DFT results

| Crystal | Symmetry | System | Functional | Remark | Bulk modulus [GPa] | lab value |
|---|---|---|---|---|---|---|
| rhombohedral ZrTi3MoN5 | R3m | - | PET-OMat-S (machine-learned potential) | - | 269 | - |
| Rb2S | Fm-3m | on the lattice of K2S | PET-OMat-S (machine-learned potential) | - | 30 | - |
| monoclinic SnGe6Pb | Pm | - | MACE-MPA-0 (machine-learned potential) | - | 53 | - |
| Sr2HfPbO6 | P4/mmm | - | PET-OMat-S (machine-learned potential) | - | 133 | - |
| 2H delafossite CuInO2 | - | - | PET-MAD-S 1.6 (machine-learned potential) | - | 134 | - |
| trigonal LiMg2 | P-3m1 | - | PET-OMat-S (machine-learned potential) | - | 26 | - |
| CdHg2Te3 | C222 | - | Stillinger-Weber (force field) | - | 42 | - |
| trigonal InGaAlN3 | P3m1 | - | PET-OMat-S (machine-learned potential) | - | 193 | - |
| monoclinic TaMo2CuAl7 | Cm | - | PET-OMAD-S (machine-learned potential) | - | 143 | - |
| tetragonal HfWO4 | I-4m2 | - | CHGNet 0.3.0 (machine-learned potential) | doubtful: it relaxed to a cell whose proportions differ from the given one's by over 8% | 137 | - |
| cubic TiCo | Pm-3m | - | vdW-DF-cx | - | 185 | bulk modulus 154 GPa |
| Pb3SnTe4 | Cmmm | - | GGA-PBEsol | - | 45 | - |
| WMoN2 | Pmm2 | - | GGA-PBE | - | 355 | - |
| hexagonal AgCl | P63mc | - | MACE-MPA-0+D3(BJ) (machine-learned potential) | - | 36 | AgCl (rock salt, Fm-3m): bulk modulus 44.17 GPa (single crystal, from stiffness constants) |
| rhombohedral ordered Sn0.25Si1.25Ge0.5C | R3 | - | MACE-MPA-0 (machine-learned potential) | - | 126 | - |
| cubic HfO2 | Fm-3m | - | r²SCAN | - | 278 | HfO2 (PbCl2 type, Pnma): bulk modulus 340 GPa |